1. Y3Sn6N11 (P4bm): DFT-r2SCAN hole conductivity effective mass (directional harmonic mean) 1.391 m0
2. Ag3Sn (P-6m2), external pressure of 2.5 GPa: DFT-r2SCAN average volume per atom 19.0 Å^3/atom [measured: Ag3Sn (Pmmn) at ambient pressure: volume = 18.49 Å³/atom (diffraction)]
3. RuCoNiSi6 (P3m1), +1.5% isotropic strain within the (0001) plane: MACE-MPA-0 (machine-learned potential) total energy per atom referenced to zero strain 3.662 meV atom⁻¹, mean in-plane stress (negative in compression) 2.833 GPa
4. ordered Ta1.5Nb0.5O5 (Pmm2), +1% isotropic strain within the (001) plane: DFT-PBE average electron effective mass 0.59 m0
5. MgZn5O6 (P3m1), +1% uniaxial strain along [1-100]: DFT-PBEsol calculated bandgap energy 0.95 eV
6. In3Ga2AlP6 (P3m1), -1.2% isotropic strain within the (0001) plane: GFN1-xTB (tight binding) total energy per atom referenced to zero strain 3.056 meV atom⁻¹, mean in-plane stress (negative in compression) -1.687 GPa
7. Ca3SiS (P3m1): DFT-PBEsol (remark: doubtful) hole conductivity effective mass (directional harmonic mean) 0.764 m0
8. PbGe3 (Cm), lattice fixed to that of SnGe3: PBE+SOC electronic DOS in a window of about ±0.4 eV centered on the Fermi energy 0.146 states/eV per atom
9. TiSiC2 (P3m1), +1% uniaxial strain along [0001]: DFT-PBE (remark: without LO-TO splitting) ω_max(Γ) 711 1/cm
10. InHF2 (P4/mmm), -1.6% isotropic strain within the (001) plane: PET-OMAD-S+D3(BJ) (machine-learned potential) average volume per atom 15.7 Å^3/atom
11. HfGeO4 (Cmmm): DFT-PBEsol average volume per atom 10.9 Å^3/atom [measured: HfGeO4 (I41/a): volume = 10.34 Å³/atom (diffraction)]
12. L12 TaRh3: rev-vdW-DF2 formation enthalpy -0.63 eV per atom
13. CaY6Ag (P-6m2): DFT-PBE electronic DOS in a window of about ±0.2 eV centered on the Fermi energy 1.930 states/eV per atom
14. ordered Ge1.5Si1.5N4 (P-6): MACE-MPA-0 (machine-learned potential) formation enthalpy -0.64 eV per atom
15. ordered GaP0.5As0.5 (R3m): GFN1-xTB (tight binding) average volume per atom 23.2 Å^3/atom
16. Ni3Al4 (C2/m), -2% uniaxial deformation along [010]: DFT-PBEsol a-axis length 11.35 Å, cell parameter along the b axis 3.764 Å, lattice parameter c 4.787 Å, theoretical density 4.835 g/cm^3, mean distance to the closest neighbouring atom 2.385 Å, minimum distance from Ni to its nearest neighbors 2.374 Å
17. ordered Sn0.25Ge0.75Te (R-3m): DFT-PBE average volume per atom 29.0 Å^3/atom
18. PtPdGeSi (Pm), +2.4% uniaxial strain along [100], other dimensions held: DFT-r2SCAN mean distance to the closest neighbouring atom 2.460 Å, minimum distance from Ge to its nearest neighbors 2.509 Å, distance from germanium to the furthest atom in its first coordination sphere 2.990 Å
19. ordered HfSi0.5Ge0.5 (Pmmm): PET-OMAD-S (machine-learned potential) (remark: without LO-TO splitting) ω_max(Γ) 320 1/cm
20. GeBi2Te4, nanosheet, under an in-plane biaxial strain of +3%: HSE06@PBE calculated Eg (direct) 0.790 eV
21. SrTi3O6 (R32): TPSS magnetization M 0.20 μ_B/atom
22. PbFeO3 (Pm-3m): SevenNet-0 (machine-learned potential) average volume per atom 12.3 Å^3/atom
23. CdMnSeTe (Cm), -0.75% uniaxial deformation along [100]: SevenNet-l3i5 (machine-learned potential) total energy per atom referenced to zero strain 0.168 meV atom⁻¹, uniaxial stress (tension positive) -0.237 GPa
24. SrNbNi2Ga2 (Imm2), external pressure of 0.5 GPa: SevenNet-0 (machine-learned potential) average volume per atom 17.8 Å^3/atom
25. BaSnO3 (R32): DFT-PBE average volume per atom 16.5 Å^3/atom [measured: BaSnO3 (Pm-3m): volume = 13.87 Å³/atom (diffraction)]
26. Hf6CN5 (P-3m1), +1% uniaxial deformation along [1-100]: r2SCAN+rVV10 electronic DOS in a window of about ±0.4 eV centered on the Fermi energy 0.264 states/eV per atom
27. Al2AsBi (R3m), on the lattice of Al2AsSb: PBEsol0 calculated Eg (direct) 0.951 eV
28. AgCuAl (P3m1): DFT-PBEsol compression modulus 120 GPa
29. ordered NiGe0.5Si0.5 (Pmm2), -1% uniaxial deformation along [100]: DFT-PBE electronic DOS in a window of about ±0.2 eV centered on the Fermi energy 0.321 states/eV per atom, avg. Fermi velocity vF 5.772 10⁵ m/s, total energy per atom referenced to zero strain 0.099 meV atom⁻¹, uniaxial stress (tension positive) -0.089 GPa
30. δ′-Ti2N (I4_1/amd), (001) biaxial strain, ε∥ = +1.6%, ε⊥ = 0: GFN1-xTB (tight binding) total energy per atom referenced to zero strain 9.297 meV atom⁻¹, mean in-plane stress (negative in compression) 6.388 GPa
31. ZrGeSi2O8 (C2/m): MS2 average volume per atom 9.4 Å^3/atom
32. NaBiS2 (R-3m), at 4.5 GPa: PBE+D3(BJ) average volume per atom 21.4 Å^3/atom